First-principles data

| formula | space group | case | functional | remark | result | observed |
|---|---|---|---|---|---|---|
| Zr$_{3}$Ga$_{5}$ | Pmmm | lattice parameters set to Ti$_{3}$Ga$_{5}$ values | DFT-r2SCAN | - | lowest optical phonon at the zone centre (negative if imaginary) 108.4 cm⁻¹ | - |
| Pd$_{3}$In | Pm$\bar{3}$m | - | rev-vdW-DF2 | - | density of states within about 0.2 eV of the Fermi level 0.830 states/eV per atom; mean Fermi velocity 3.449 10⁵ m/s | - |
| Ga4P2AsSb | P3m1 | - | DFT-PBEsol | - | bulk modulus 68 GPa | - |
| ordered Cd$_{0.8}$Hg$_{0.2}$Te | R3m | +4.5% [11$\bar{2}$0]/[0001] shear strain | DFT-r2SCAN | - | mean distance to the nearest neighbour 2.834 Å; shortest distance from Hg to its first shell of neighbours 2.838 Å; longest distance from Hg to its first shell of neighbours 2.852 Å | - |
| FeNi$_{5}$ | P4/mmm | - | EAM (force field) | - | lowest optical phonon at the zone centre (negative if imaginary) 110.4 cm⁻¹ | - |
| Pb$_{5}$Ge$_{4}$Si$_{3}$ | P3m1 | - | DFT-PBEsol | - | volume 28.1 Å³ per atom | - |
| ordered Mo$_{0.5}$W$_{0.5}$ | Amm2 | - | DFT-PBEsol | - | resistivity at 300 K 5.5 μΩ cm | - |
| V$_{2}$Ru$_{3}$Cu | P4/mmm | - | r2SCAN+rVV10 | - | volume 13.1 Å³ per atom | - |
| In$_{2}$Ga$_{2}$As$_{3}$Sb | Amm2 | lattice parameters set to In$_{2}$Ga$_{2}$P$_{3}$Sb values | DFT-HSE06 | without LO-TO splitting | highest zone-center phonon frequency 268 cm⁻¹ | - |
| L12 Ni$_{3}$Co | - | (001) plane strained biaxially by +2.4%, remaining dimensions unchanged | r2SCAN+rVV10 | doubtful: the cells may be in different spin or electronic states, so their differences needn't come from the stated change | net magnetic moment 1.06 μB per atom | unstrained Co0.25Ni0.75 (alloy, fcc, Fm-3m): saturation moment per atom = 0.876 μB (298 K) |
| rock-salt aluminum arsenide | Fm$\bar{3}$m | - | DFT-r2SCAN | - | volume 18.2 Å³ per atom | AlAs (F-43m): volume = 22.67 Å³/atom (diffraction) |
| Al$_{5}$P$_{2}$As$_{2}$Sb | Imm2 | pressurized to 4 GPa | GFN1-xTB (tight binding) | - | volume 21.1 Å³ per atom | - |
| ordered Hg$_{0.6}$Zn$_{0.4}$Te | R3m | - | DFT-r2SCAN | doubtful | mean lattice thermal conductivity at 300 K 1.005 W/(m K); lattice thermal conductivity along the c axis at 300 K 0.572 W/(m K); mean lattice thermal conductivity at 300 K with a single isotope of each element 1.014 W/(m K) | - |
| scandium oxyorthosilicate | Cmc2$_{1}$ | - | DD-RSH-CAM | - | theoretical smallest direct gap 7.932 eV | - |
| Rb4AuHCl2 | P2/m | - | DFT-HSE06 | - | theoretical band gap 3.37 eV | - |
| TiNi$_{2}$Al$_{9}$ | P$\bar{1}$ | - | DFT-r2SCAN | - | transverse speed of sound in a polycrystal 3.476 km/s; elastic Debye temperature 475.1 K | - |